DFT results

- Pb2AlLiO6 (Pmm2, #25), lattice parameters set to LiAlSn2O6 values: PBE average distance from each atom to its closest neighbor 1.986 angstrom, average Pb-site bond length (5 nearest neighbors) 2.117 angstrom
- VWSe2Te2 (P-6m2, #187): r2SCAN maximum site-projected spin moment 1.059 μB
- HfZrO4 (HZO) (Pc, #7): SCAN calculated minimum direct band gap 4.302 eV
- MnSO4 (manganese sulphate) (Cmcm, #63): PBEsol density ρ 3.491 g/cm3, average distance from each atom to its closest neighbor 1.582 angstrom, a-axis length 5.272 angstrom, unit-cell edge length b 8.055 angstrom, unit cell dimension c 6.764 angstrom, average Mn-site bond length (6 nearest neighbors) 2.175 angstrom; vs experiment: density 3.47 g/cm³ (α, X-ray density, from lattice constants), a = 5.267, b = 8.046, c = 6.848 Å (diffraction, on the paper's own axes)
- TiCs2Br3I3 (R3m, #160): SevenNet-l3i5 (machine-learned potential) E_f -1.45 eV/atom
- MoNb2Ti2N5 (Cm, #8), +3.6% equibiaxial strain in (001): PBEsol a-axis length 10.58 angstrom, unit-cell edge length b 3.100 angstrom, unit cell dimension c 7.288 angstrom, density ρ 7.192 g/cm3, average distance from each atom to its closest neighbor 2.117 angstrom, shortest Ti–neighbor distance in the first coordination shell 2.065 angstrom
- GaInP2 (Cm, #8), -0.5% equibiaxial strain in (001): PET-OMat-S (machine-learned potential) mean atomic volume 23.4 Å3/atom
- zinc-blende HfC (F-43m): LDA Poisson's ratio (Voigt–Reuss–Hill average) 0.437; vs experiment: HfC (Fm-3m): Poisson's ratio 0.16
- CuGaSn2O6 (R3): SevenNet-0 (machine-learned potential) B0 143 GPa
- WSSe (R3m, #160): r2SCAN+D3(BJ) E_f -0.79 eV/atom
- InP (indium(III) phosphide) (P-6m2, #187): GFN1-xTB (tight binding) mean atomic volume 20.7 Å3/atom; vs experiment: InP (F-43m): volume 25.03 Å³/atom (diffraction)
- SnNiSe (P213, #198): RPBE (remark: doubtful: it includes the strain energy of another functional's geometry) E_f -0.26 eV/atom